crystal & space group & case & theory & remark & work function [eV] & measured \\
\hline
PtPdSi2 & Pmc21 & (010) surface, 18.0 Å film & GGA-PBEsol & - & 4.84 & - \\
Ge2S3Se & - & P substituting for S (site 1 of 3) in a sheet, 5.56% P & GGA-PBE & doubtful & 5.87 & - \\
Al$_5$Ni$_2$CoRh$_2$(100) surface & C2/m, No. 12 & d$_{slab}$ = 11.7 Å & GGA-PBEsol & - & 4.36 & - \\
FeNiB & - & (010) film, about 8 Å thick ({100} on the underlying tetragonal axes), with Pd for the outermost Fe & GGA-PBEsol & - & 4.53 & - \\
CuAl & - & (110) film, about 10 Å thick, with Sn for the outermost Al & GGA-PBEsol & - & 3.99 & - \\
alpha-Ta$_2$C(10-10) surface & P-3m1, No. 164 & d$_{slab}$ = 13.4 Å & GGA-PBE & - & 3.66 & - \\
ordered Hf$_{0.5}$Zr$_{0.5}$TaSe$_4$ & - & free-standing 2D crystal & GGA-PBE & - & 4.85 & - \\
NiPtGe$_2$(010) surface & P2$_1$/m, No. 11 & d$_{slab}$ = 5.4 Å & GGA-PBE & - & 4.52 & - \\
Ti$_4$O$_5$(100) surface & I4/m, No. 87 & d$_{slab}$ = 13.3 Å & r2SCAN+D3(BJ)-ATM & - & 2.57 & - \\
graphite (C) & P6$_3$/mmc, No. 194 & free-standing 2D crystal, 2L & GGA-PBEsol & doubtful & 4.36 & C (graphene, P63/mmc): work function = 4.34 eV (monolayer, film) \\
CrCS(100) surface & Pmn2$_1$, No. 31 & d$_{slab}$ = 7.2 Å & GGA-PBEsol & doubtful & 4.88 & - \\
1T-TaS2 & P-3m1 & sheet, 1 layer & LDA & - & 5.33 & TaS2 (P-3m1): work function = 5.2 eV \\